r2SCAN run on Ba2Bi3F13 (I4mm) finished: volume = 14.9 Å³/atom
r²SCAN+rVV10 run on Hg3S3Se (#1) finished: density = 7.54 g/cm³, energy above competing phases = 60 meV/atom, cohesive energy = 2.17 eV/atom
r²SCAN+rVV10 run on AgCl6CsSi (#4), anion: Cl finished: energy of hydrolysis to HCl = -0.67 eV per H₂O
r²SCAN+U run on Na3VO4 (sodium orthovanadate) (#31) finished: volume = 14.7 Å³/atom
AFQMC on the volume (against r²SCAN) run on LiScO2 (lithium scandate) (#141) finished: correction by AFQMC to the volume = -0.1 %
PBE run on cubic CsClO4 (F-43m) finished: formation energy = -0.65 eV/atom; vs measured: CsClO4 (Pnma): formation enthalpy -443.1 kJ/mol (298.15 K, evaluated thermochemical table)
PBE run on KBr (potassium bromide) (#194) finished: volume = 37.9 Å³/atom; vs measured: KBr (Fm-3m): volume 35.94 Å³/atom (diffraction)
HSE06 run on Bi2AcO4I (P4/mmm) finished: calculated band gap = 1.97 eV
r2SCAN run on AgCa3O6Os (#167) finished: magnetisation μ0M in r2SCAN = 0.00 T
r²SCAN+U run on CaFeF6 (P-1) finished: density = 3.17 g/cm³
r2SCAN run on Al2FeRe (#129) finished: formation energy = -0.23 eV/atom
HSE06+D3 run on Na2BiO2Cl (P2/c) finished: formation energy = -1.58 eV/atom
r2SCAN run on CrNiRh (Cmmm), no spin finished: formation energy = 0.12 eV/atom
r2SCAN run on CsF7Na2Pb2 (#139) finished: net magnetic moment = 0.00 μB/atom
PBE run on Ce2IrOs3 (#194) finished: volume = 18.5 Å³/atom
r²SCAN+rVV10 run on NaSnAs (R3m) finished: density = 4.37 g/cm³, energy above competing phases = 29 meV/atom, cohesive energy = 2.94 eV/atom
r²SCAN0 run on AlF6RbTl2 (#225) finished: formation energy = -3.00 eV/atom
r²SCAN+D4 run on PSF3 (thiophosphoryl fluoride) (#14) finished: volume = 18.3 Å³/atom
HSE06 run on AgReO4 (silver perrhenate) (#141) finished: calculated band gap = 4.28 eV
PBE run on Be3Nb (#166) finished: bulk modulus = 154 GPa
HSE06 run on ZnIn2S4 (R3m) finished: calculated least direct gap = 1.08 eV; vs measured: ZnIn2S4 (hexagonal, P63mc): band gap 2.4 eV (powder, UV-vis diffuse reflectance)
r2SCAN run on BaCo2O4 (#40) finished: formation energy = -1.76 eV/atom
r2SCAN run on K6LaSb3 (#12) finished: density = 2.91 g/cm³, energy above competing phases = 30 meV/atom, cohesive energy = 2.39 eV/atom
LDA run on MnRu3P2 (Pmn21) finished: formation energy = -0.51 eV/atom